Calculated properties

Crystal; Space group; observed; Theory; Remark; Result
CaCdSn2P4; I-4; -; MN15-L; -; hole conductivity effective mass (directional harmonic mean) 0.373 mₑ
Sc3In2AlN6; P-3m1; -; TASK; -; hole conductivity effective mass (directional harmonic mean) 0.649 mₑ
SrCO3; No. 160; SrCO3 (strontianite (aragonite type), Pnma): shear modulus 32 GPa (single crystal, 298 K, from single-crystal stiffnesses, Brillouin spectroscopy); DFT-PBEsol; -; "hole conductivity effective mass (directional harmonic mean) 1.780 mₑ; shear modulus (VRH average) 31.76 GPa; Hill-averaged Young's modulus 80.17 GPa; elastic stiffness coefficient c11 152.6 GPa; elastic stiffness coefficient c12 47.02 GPa"
Ca2SiSe2S2; No. 9; -; EV93; -; hole conductivity effective mass (directional harmonic mean) 1.265 mₑ
Na2YScSe3S; No. 6; -; r²SCAN+D3(BJ); -; hole conductivity effective mass (directional harmonic mean) 0.474 mₑ
CaZn2Al2Se6; P1; -; r²SCAN+D3(BJ); -; hole conductivity effective mass (directional harmonic mean) 1.141 mₑ
Ga2Te5; No. 12; -; rVV10; -; "hole conductivity effective mass (directional harmonic mean) 0.257 mₑ; shear modulus (VRH average) 13.25 GPa; Hill-averaged Young's modulus 33.33 GPa; Poisson's ratio (Voigt–Reuss–Hill average) 0.257"
MgZnSi2Sb2P2; No. 5; -; DFT-PBEsol; -; "hole conductivity effective mass (directional harmonic mean) 0.196 mₑ; shear modulus (VRH average) 30.60 GPa; Hill-averaged Young's modulus 78.88 GPa; frequency of the highest optical mode at Γ in the computed cell 435.1 1/cm; mixing enthalpy with respect to I-4 MgZnSi2P4 and I-4 MgZnSi2Sb4 52.16 meV/atom; Poisson's ratio (Voigt–Reuss–Hill average) 0.289"
W5S6Se4; No. 8; -; rVV10; -; hole conductivity effective mass (directional harmonic mean) 0.767 mₑ
ScAsO3; No. 160; -; DFT-PBEsol; -; "hole conductivity effective mass (directional harmonic mean) 1.806 mₑ; shear modulus (VRH average) 30.89 GPa; Hill-averaged Young's modulus 83.18 GPa; elastic stiffness coefficient c11 181.2 GPa; elastic stiffness coefficient c12 105.5 GPa"
La5AuS8; No. 82; -; DFT-PBEsol; -; hole conductivity effective mass (directional harmonic mean) 0.962 mₑ
FrAu3S2; No. 164; -; SCAN+rVV10; -; hole conductivity effective mass (directional harmonic mean) 0.565 mₑ
Ba2Sr2AsSbCl2; No. 10; -; DFT-r2SCAN; doubtful; hole conductivity effective mass (directional harmonic mean) 0.694 mₑ
Ag2ZnSiTe4; No. 82; -; DFT-PBEsol; -; hole conductivity effective mass (directional harmonic mean) 0.156 mₑ
defect chalcopyrite CdGa2S4; I-4; hole mass 0.59 m_e (single crystal, 10 K, analysis of measured exciton spectra); DFT-PBEsol; -; "hole conductivity effective mass (directional harmonic mean) 0.471 mₑ; shear modulus (VRH average) 22.82 GPa; Hill-averaged Young's modulus 57.79 GPa; elastic stiffness coefficient c11 60.17 GPa; elastic stiffness coefficient c12 27.13 GPa; elastic stiffness coefficient c13 34.64 GPa"
RbAgNa2SeS; No. 44; -; DFT-r2SCAN; -; hole conductivity effective mass (directional harmonic mean) 0.645 mₑ